Calculated properties

According to HLE17, tetradymite Bi2Te2S has a computed widest band gap in the vicinity of the Fermi level of 0.825 eV and a computed HOMO-LUMO gap of 0.825 eV. In the lab, Bi2Te2S (R-3m) shows a band gap of 0.22 eV (polycrystal, from the Seebeck coefficient against temperature).

According to DFT-HSE06, In3AlP3As in R3m has a computed widest band gap in the vicinity of the Fermi level of 1.393 eV and a computed HOMO-LUMO gap of 1.393 eV.

At the DD-PBE0 level, a Cl-on-Te substitution (ClTe) in monoclinic CoTeBr in Cm, #8 (1-in-12 replacement) (remark: doubtful: the run may have ended in a false, metastable or unconverged electronic or spin state) shows a computed widest band gap in the vicinity of the Fermi level of 0.425 eV and a computed HOMO-LUMO gap of 0.425 eV.

According to DFT-HSE06, an As-on-P substitution (AsP) (site 1 of 2) in tetragonal Al3P2Sb in P-4m2, #115 (1-in-16 replacement) has a computed widest band gap in the vicinity of the Fermi level of 1.245 eV and a computed HOMO-LUMO gap of 1.245 eV.